{"formula": "Ba₂F₆Zn", "sg": "I4/mmm", "case": "(110) biaxial strain, ε = -1%", "xc": "DD-RSH-CAM", "calculated E_gap [eV]": 10.86}
{"formula": "Ge₃SiVW", "sg": "C2", "xc": "MS0", "calculated E_gap [eV]": 0.00}
{"formula": "CoCu₄Nb", "sg": "F4̄3m", "case": "(001) biaxial strain, ε = +1.5%", "xc": "HSE06", "calculated E_gap [eV]": 0.00}
{"formula": "Co₃CuNi₄", "sg": "Cm", "xc": "HSE06", "calculated E_gap [eV]": 0.00}
{"formula": "MoO₈SrTl₂W", "sg": "R3m", "xc": "HSE06", "calculated E_gap [eV]": 4.91}
{"formula": "ordered HfS₀.₄Se₁.₆", "sg": "C2/m", "xc": "HSE06", "calculated E_gap [eV]": 1.21, "expt.": "HfS0.4Se1.6 (alloy, CdI2-type layered hexagonal, P-3m1): band gap 1.35 eV (300 K, optical absorption)"}
{"formula": "stibnite Sb2S3", "sg": "Pnma", "case": "-0.75% uniaxial strain along [001]", "xc": "sX-LDA", "calculated E_gap [eV]": 1.48, "expt.": "unstrained Sb2S3 (stibnite, orthorhombic, Pnma): band gap 1.71 eV (powder, UV-vis reflectance)"}
{"formula": "Ti3NbAl12", "sg": "Im-3m", "xc": "PBEsol", "calculated E_gap [eV]": 0.00}
{"formula": "MgCN2", "sg": "R-3m", "xc": "LDA", "calculated E_gap [eV]": 3.56}
{"formula": "CH₄P₂Se", "sg": "P2₁2₁2", "case": "P = 0.5 GPa", "xc": "HSE12s", "calculated E_gap [eV]": 1.63}
{"formula": "Al₃O₆Sc", "sg": "R3̄", "xc": "DD-r²SCANH", "calculated E_gap [eV]": 7.58}
{"formula": "tetragonal BaMoO₄", "case": "(001) biaxial strain, ε = +1.5%", "xc": "r²SCAN", "calculated E_gap [eV]": 4.43, "expt.": "unstrained BaMoO4 (scheelite, I41/a): optical gap 4.3 eV (powder, solid-state synthesis at 900 C, crystallite size 154 nm, UV-Vis absorption)"}
{"formula": "Cd₂Hg₃S₆Zn", "sg": "Cm", "case": "P = 8 GPa", "xc": "HSE06", "calculated E_gap [eV]": 1.55}
{"formula": "N₃Ti₂Zr", "sg": "I4/mmm", "case": "ε_[110] = -0.75%, uniaxial", "xc": "PBEsol+DMFT", "calculated E_gap [eV]": 0.00}
{"formula": "Pt4CoAl5", "sg": "P4/mmm", "case": "+4.5% shear strain between [001] and [100]", "xc": "HSE06", "calculated E_gap [eV]": 0.00}
{"formula": "MoNb₂NiTi₂", "sg": "P4mm", "case": "biaxially strained by +3% in the (110) plane, cell otherwise fixed", "xc": "HSE06", "calculated E_gap [eV]": 0.00}
{"formula": "In2AlPAs2", "sg": "Pm", "xc": "HSE06", "calculated E_gap [eV]": 1.24}
{"formula": "FeBr3", "sg": "R-3", "xc": "r²SCAN+SOC", "remark": "not the ground state", "calculated E_gap [eV]": 0.70}
{"formula": "Br₅Ca₄Sb", "sg": "C2/m", "xc": "HSE06", "calculated E_gap [eV]": 2.16}
{"formula": "TaW5Mo", "sg": "Fmm2", "xc": "HSE06", "calculated E_gap [eV]": 0.00}
{"formula": "InN", "sg": "P42/mnm", "xc": "AM05", "calculated E_gap [eV]": 0.00, "expt.": "InN (phase not stated): band gap 0.7 eV (typical value)"}
{"formula": "AgCu₆", "sg": "R3̄m", "xc": "PBEsol", "calculated E_gap [eV]": 0.00}
{"formula": "Hf₂KPbS₆", "sg": "C2/c", "xc": "r²SCAN", "calculated E_gap [eV]": 0.00}
{"formula": "Ca2Ni2Cu", "sg": "Immm", "xc": "HSE06", "calculated E_gap [eV]": 0.00}